Formula & Symmetry & experimental value & Theory & Volume [Å³ per atom] \\
\hline
tetragonal neodymium cuprate & No. 139 & volume = 13.45 Å³/atom (20 K, diffraction) & PBEsol & 12.7 \\